DFT results

Calculations on Zn₂CrGe₂ (Imm2) with RPBE yield an average DOS within approximately ±0.2 eV of the Fermi level of 0.353 states/eV per atom, a spin polarization around the Fermi energy of 18.47 % and a largest on-site spin moment of 3.876 μ_B.
Calculations on W₃MoO₁₂ (P4) (ε_biax = -1.2% in the (100) plane) with DFT-PBEsol yield a cell volume per atom of 13 A^3/atom.
Calculations on Nb₂S₅ (I4/mmm) (at 4 GPa) with PET-OMAD-S (machine-learned potential) yield a cell volume per atom of 30 A^3/atom.
With DFT-PBEsol, we obtain for PbWO₅ (Pm) a cell volume per atom of 14 A^3/atom.
With PET-OMat-S (machine-learned potential), we obtain for TaNbO₄ (P-42₁m) (remark: without LO-TO splitting) an ω_max(Γ) of 725 cm-1.
Calculations on rh-In₂O₃ (ε_biax = +1% in the (0001) plane) with PET-OMat-S+D3(BJ) (machine-learned potential) yield a cell volume per atom of 13 A^3/atom. As measured, unstrained In2O3 (R-3c) has a volume of 12.61 Å³/atom (diffraction).
With GW (G0W0 from PBE), we obtain for HfSnO₄ (Cmmm) (ε_biax = -0.8% in the (010) plane) a calculated minimum direct band gap of 4.213 eV.
Calculations on cubic SrTiO₃ (Pm-3m) with DFT (LDA) yield an electron band mass of 0.53 m₀. Experiment gives it an electron mass of 1.5 mₑ (a cyclotron mass, at a low temperature, by quantum oscillations, on electron-doped single crystals).
Calculations on Mn₂Fe₂PtNi₃ (Amm2) (uniaxial strain ε = +1% along [100]) with DFT-PBEsol yield a maximum first-shell bond length around manganese of 2.661 Å and an average transverse strain of -0.220 %.
Calculations on W₂O₃Se₃ (Cmm2) (at 2 GPa) with r2SCAN+D3(BJ)-ATM yield a cell volume per atom of 23 A^3/atom.
With DFT (LDA), we obtain for Sr₂ZrNbO₆ (P4/mmm) (remark: doubtful: it includes the strain energy of another functional's geometry) a ΔHf of -3.4 eV per atom.
With DFT-PBE, we obtain for Ta₃NbC₄ (Pm-3m) a ΔHf of -0.6 eV per atom.
With DFT-PBE, we obtain for Al₃SbAs₂ (P3m1) (under +6.75% shear between [11-20] and [1-100]) a strain energy per atom of 13.88 meV/atom and a τ of 2.557 GPa.
Calculations on WC-type CrC (P-6m2) (ε_biax = -3% in the (0001) plane) with DFT-PBEsol yield an average DOS within approximately ±0.2 eV of the Fermi level of 0.272 states/eV per atom, a mean Fermi speed of 4.171 10⁵ m/s, a strain energy per atom of 35.47 meV/atom and an average in-plane stress (tensile positive) of -24.28 GPa.
Calculations on CuCdS2 (P-4m2) (at 2 GPa) with RPBE yield a cell volume per atom of 22 A^3/atom.
Calculations on Zn₆S₂Se₃Te (P3m1) with Stillinger-Weber (force field) yield a wavenumber of the lowest-lying optical phonon at the Brillouin zone centre (negative if imaginary) of 39.31 cm-1.
Calculations on CdPbSe₂ (R-3m) with DFT-PBEsol yield a cell volume per atom of 25 A^3/atom.
Calculations on LiCaAlF₆ (P-31c) (ε_biax = +1.5% in the (0001) plane) with DFT (LDA) yield a calculated minimum direct band gap of 7.470 eV. In experiments on unstrained LiCaAlF6 (P-31c), the band gap is 12.65 eV (single crystal, synchrotron VUV reflection and luminescence excitation spectra).
With GFN1-xTB (tight binding), we obtain for TiS₂ (P-3m1) (ε_biax = +1.5% in the (0001) plane) (remark: doubtful: it relaxed to a cell whose proportions differ from the given one's by over 8%) a cell volume per atom of 18 A^3/atom. In experiments on unstrained TiS2 (P-3m1), the volume is 18.96 Å³/atom (diffraction).
Calculations on YCd₄SbO₄ (P4/mmm) with DFT-HSE06 yield a calculated energy band gap of 0.6 eV.
With DFT-PBEsol, we obtain for a sheet of MoS2 an average nearest-neighbor distance of 2.391 Å, a thickness excluding van der Waals radii of 3.119 Å, an a of 3.140 Å and an avg. NN distance at the Mo site (6 neighbors) of 2.391 Å.
With DFT-PBEsol, we obtain for MgSnAs₂ (R3m) (uniaxial strain ε = -1.5% along [0001]) a cell volume per atom of 27 A^3/atom.
Calculations on a sheet of WS2 (+0.75% biaxial strain in its plane) with DFT-PBE yield a VBM depth below vacuum of 5.7 eV.
With DFT (LDA), we obtain for Ti4V2CN (P-3m1) an average DOS within approximately ±0.2 eV of the Fermi level of 1.115 states/eV per atom.
Calculations on GeSi3O8 (P-4) (+3% uniaxial strain along [100]) with DFT-PBEsol yield a c lattice constant of 7.357 Å, a theoretical density of 2.494 g/cm3, an average nearest-neighbor distance of 1.635 Å, a distance from germanium to the closest atom in its first coordination shell of 1.734 Å, a maximum first-shell bond length around germanium of 1.736 Å and an average transverse strain of 0.161 %.
Calculations on EuVSe₄ (I4₁/amd) with DFT-PBEsol yield a theoretical density of 5.120 g/cm3, an average nearest-neighbor distance of 2.364 Å, an a of 9.459 Å, a c lattice constant of 7.523 Å and a mean first-shell distance ⟨R⟩ for the Se site of 2.244 Å.
Calculations on MgCd3S4 (Amm2) (-1.5% uniaxial strain along [001]) with DFT-PBE yield an a of 4.174 Å, a lattice parameter b of 8.339 Å, a c lattice constant of 11.53 Å, a theoretical density of 4.054 g/cm3, an average nearest-neighbor distance of 2.512 Å and a distance from magnesium to the closest atom in its first coordination shell of 2.476 Å.
Calculations on a free-standing 2D crystal of C with DFT-PBEsol (remark: doubtful) yield a work function of 4.3 eV.
Calculations on Sc₂CoAl₃ (P6₃/mmc) with DFT-PBE yield a magnetization M of 0.0 μ_B/atom.
With DFT-PBEsol, we obtain for rock salt GaN (Fm-3m) an E − EWZ of 437.3 meV/atom.
Calculations on NbTi₅C₂N₂ (C2) (ε_biax = +1% in the (001) plane) with DFT-PBEsol yield an average DOS within approximately ±0.2 eV of the Fermi level of 0.613 states/eV per atom, a strain energy per atom of 3.206 meV/atom and an average in-plane stress (tensile positive) of 4.521 GPa.
With PET-OMat-S (machine-learned potential), we obtain for PdNi₃Si₄ (Pm) (uniaxial strain ε = +1.2% along [001]) a cell volume per atom of 13 A^3/atom.